Calculations on Ca3Mn2O7 in #139 with PBEsol+DMFT at 600 K, paramagnetic yield a largest single-axis instantaneous local moment from dynamical mean-field theory of 3.09 μB, a maximum persistent local magnetic moment along one axis in the paramagnetic state (DMFT) of 2.9 μB and a DMFT band gap in the paramagnetic phase of 1.8 eV. Experiment gives Ca3Mn2O7 (Cmc21) a band gap of 1.29 eV (polycrystal, 295 K, diffuse reflectance).